Computed values

Task: estimate the r2SCAN+D3(BJ) result for ordered TaSe0.75S1.25 [P3m1] (on the lattice of Pd4Se3S5) (remark: doubtful: a control may not isolate what it is meant to, or may not be quite as described; without LO-TO splitting).
Answer: highest Γ-point phonon frequency 431 cm^-1

Task: estimate the DFT-HSE06 result for ruthenium [Pm-3n] (remark: without LO-TO splitting).
Answer: highest Γ-point phonon frequency 311 cm^-1

Task: estimate the DFT-r2SCAN result for ordered Si0.125Ge0.875 [P-4m2] (-3% uniaxial strain along [110], other dimensions held) (remark: without LO-TO splitting).
Answer: highest Γ-point phonon frequency 412 cm^-1

Task: estimate the PET-MAD-S 1.6 (machine-learned potential) result for TaVWRu [P4mm] (-3% uniaxial strain along [110]) (remark: without LO-TO splitting).
Answer: highest Γ-point phonon frequency 285 cm^-1

Q: What does PET-OMat-S (machine-learned potential) give for Cd6Se4TeS [Cm] (remark: without LO-TO splitting)?
A: The highest Γ-point phonon frequency is 244 cm^-1.

Q: What does DFT-PBEsol give for Ti3NbNi2 [Fmm2] (remark: without LO-TO splitting)?
A: The highest Γ-point phonon frequency is 319 cm^-1.

Task: estimate the DFT-r2SCAN result for orthorhombic strontium zirconate [Pnma] (+6.75% shear strain between [010] and [100]) (remark: without LO-TO splitting).
Answer: highest Γ-point phonon frequency 791 cm^-1

Q: What does DFT-PBEsol give for CoIr5 [P4/mmm] (remark: without LO-TO splitting)?
A: The highest Γ-point phonon frequency is 255 cm^-1.

Task: estimate the DFT-PBEsol result for SnGe3C2 [P3m1] (remark: without LO-TO splitting).
Answer: highest Γ-point phonon frequency 639 cm^-1

Task: estimate the DFT-HSE06 result for Zn3Al [Cmmm] (remark: doubtful: it relaxed to a cell whose proportions differ from the given one's by over 8%; without LO-TO splitting).
Answer: highest Γ-point phonon frequency 242 cm^-1

Q: What does DFT-HSE06 give for WRhCu2 [P4/mmm] (remark: without LO-TO splitting)?
A: The highest Γ-point phonon frequency is 217 cm^-1.

Task: estimate the PET-MAD-S 1.6 (machine-learned potential) result for InGa4NAs4 [R3m] (remark: without LO-TO splitting).
Answer: highest Γ-point phonon frequency 576 cm^-1

Q: What does HSE06+D3(BJ) give for ZrSn2S3Se3 [P3m1] (remark: without LO-TO splitting)?
A: The highest Γ-point phonon frequency is 348 cm^-1.

Q: What does DFT-r2SCAN give for RbSnInBr4Cl2 [C2] (-0.8% biaxial strain in the (001) plane) (remark: without LO-TO splitting)?
A: The highest Γ-point phonon frequency is 235 cm^-1.

Task: estimate the r2SCAN+D3(BJ)-ATM result for cubic barium zirconate (+3% shear strain between [110] and [001]) (remark: without LO-TO splitting).
Answer: highest Γ-point phonon frequency 512 cm^-1
Experimentally, unstrained BaZrO3 (cubic perovskite, Pm-3m) has a highest zone-centre phonon of 516 cm⁻¹ (single crystal, infrared reflectivity with Kramers-Kronig analysis).

Q: What does DFT-r2SCAN give for hexagonal InGaO3 [P6_3/mmc] (+1.6% biaxial strain in the (11-20) plane) (remark: without LO-TO splitting)?
A: The highest Γ-point phonon frequency is 647 cm^-1.